Simulation summary

| crystal | symmetry | system | functional | remark | result | observed |
|---|---|---|---|---|---|---|
| DyCuOSe | P4/nmm, No. 129 | -0.75% (100) biaxial strain | HSE06 | - | net spin moment 1.2 μ_B/atom | - |
| Kr | P63/mmc, No. 194 | - | MS2 | - | computed band gap 8.0 eV | Kr (solid, Fm-3m): band gap = 11.7 eV |
| CO2 | C2/c, No. 15 | at 6 GPa | r²SCAN+D3(BJ) | - | directional harmonic mean hole mass ⟨1/mh*⟩⁻¹ 2.533 m₀ | - |
| AlZrSc5Sn | Amm2, No. 38 | - | PBEsol | - | ΔEf -0.4 eV/atom | - |
| C4H16Cl4FeN2 | P21/c, No. 14 | - | r²SCAN+D3(BJ) | - | minimum first-shell distance around Fe 2.278 Å; maximum first-shell bond length around iron 2.319 Å | - |
| D1a WNi4 | - | - | LDA | - | atomic volume 11 Å³ per atom | volume = 11.67 Å³/atom (diffraction) |
| C10H6Ga2F4N4 | C2/m, No. 12 | -1.5% strain applied along the [001] axis | r²SCAN+D3(BJ) | - | maximum first-shell bond length around fluorine 1.761 Å | - |
| GeGaSbSe | P3m1 | - | BLYP+D3 | doubtful: it relaxed to a cell whose proportions differ from the given one's by over 8% | elastic stiffness coefficient c33 34.55 GPa; elastic stiffness coefficient c44 15.57 GPa; Poisson's ratio from the Hill-averaged bulk and shear moduli 0.262 | - |